Simulation summary

compound	space group	system	functional	remark	result	measured
rubidium silver fluoride (RbAg2F3)	Immm	keeping the RbNa2F3 lattice	LDA	-	density of states within about 0.2 eV of the Fermi energy 0.148 states/eV per atom	-
Si3P4	P63/m	-	PBEsol	doubtful	density of states within about 0.4 eV of the Fermi energy 0.173 states/eV per atom	-
Ag2AlBS4	I-4	+0.75% biaxial strain in the (001) plane	r2SCAN	without LO-TO splitting	top zone-centre optical mode 602 cm-1	-
W2MoC2Si	Cm	-	PBEsol	-	heat of formation 0.07 eV per atom	-
niobium diboride	P63/mmc	-	LDA	-	heat of formation -0.70 eV per atom	NbB2 (hexagonal, P6/mmm): formation enthalpy -246.9 kJ/mol
A15 V3Pt	-	-	rVV10	-	density of states within about 0.2 eV of the Fermi energy 1.525 states/eV per atom	-
strontium iridium gallium silicide (Sr2Ir2GaSi)	P4mm	-	WC	-	calculated Eg 0.00 eV	-
Cd3Hg2S4Te	Imm2	+3% biaxial strain in the (100) plane, other dimensions held	PBEsol	-	ΔE vs. the undeformed cell 17.35 meV/atom; ⟨σ∥⟩ (tension positive) 3.236 GPa	-
Cu2InGaTe4	I-4	+1.5% biaxial strain in the (110) plane	PBEsol	-	lowest ω_opt(Γ) (< 0 if imaginary) 53.00 cm-1	-
Ag2Al2S3O	Pc	-	r2SCAN	-	V/N 19.1 Å³/atom	-
Ba2Ir2RhAuB4	C222	-	PBEsol+DMFT	-	calculated Eg 0.00 eV	-
Ta2CrRu	Fm-3m	on the lattice of Ta2WRu	r2SCAN	-	density of states within about 0.2 eV of the Fermi energy 0.242 states/eV per atom; average vF 4.285 10⁵ m/s; maximum site-projected spin moment 0.000 Bohr magnetons	-
indium gallium nitride (In4GaN5)	Imm2	-	SOGGA11	-	lowest ω_opt(Γ) (< 0 if imaginary) 69.38 cm-1	-
Li2YLuSeS3	Pm	-	AM05	-	calculated minimum direct band gap 1.739 eV	-
Be2SSe	P-4m2	at a pressure of 8 GPa	PET-OMat-S (machine-learned potential)	-	κl,avg (300 K) 123.2 W/m-K; κ_lat ⊥ c at room temperature 138.6 W/m-K; lattice thermal conductivity in the c direction at room temperature 92.33 W/m-K; Tr(κL)/3 at room temperature with zero isotopic mass variance 175.2 W/m-K	-
BaSr3SiGe3	Pmm2	-	PET-MAD-S 1.6 (machine-learned potential)	-	V/N 29.6 Å³/atom	-
PbSi4C5	P3m1	-	PET-MAD-S 1.6 (machine-learned potential)	-	lowest ω_opt(Γ) (< 0 if imaginary) 81.17 cm-1; κl,avg (300 K) 107.3 W/m-K; κ_lat ⊥ c at room temperature 147.6 W/m-K; lattice thermal conductivity in the c direction at room temperature 26.80 W/m-K; Tr(κL)/3 at room temperature with zero isotopic mass variance 114.5 W/m-K	-
PCl2Br	P1	-	rVV10	-	V/N 30.0 Å³/atom	-
silver calcium lead bromide (Ag2CaPbBr6)	R3	-	HSE06+BSE	-	binding energy of the first direct exciton 0.626 eV; n at 589 nm including e–h interaction 2.226	-
BeZnGe2As4	I-4	-	HISS	-	calculated Eg 1.69 eV	-
rock-salt ZrN	Fm-3m	-2.4% uniaxial strain along [001]	PBEsol	-	V/N 11.6 Å³/atom	unstrained ZrN (Fm-3m): volume 11.99 Å³/atom (diffraction)
Mg3Cd4S5Se2	R3m	-	PBEsol	-	lowest ω_opt(Γ) (< 0 if imaginary) 23.27 cm-1; orientationally averaged electronic relative permittivity εr,∞ 5.472; κl,avg (300 K) 6.910 W/m-K; κ_lat ⊥ c at room temperature 8.343 W/m-K; lattice thermal conductivity in the c direction at room temperature 4.043 W/m-K; Tr(κL)/3 at room temperature with zero isotopic mass variance 7.132 W/m-K	-
L12 ZrPt3	-	-	r2SCAN+SOC	-	density of states within about 0.2 eV of the Fermi energy 0.150 states/eV per atom	-
rubidium sodium cadmium fluoride (RbNaCdF6)	P312	+3% shear, axes [11-20] and [0001]	HSE06	doubtful: the cell isn't fully relaxed	density of states within about 0.2 eV of the Fermi energy 1.170 states/eV per atom; ΔE vs. the undeformed cell 0.136 meV/atom; shear stress 0.544 GPa	-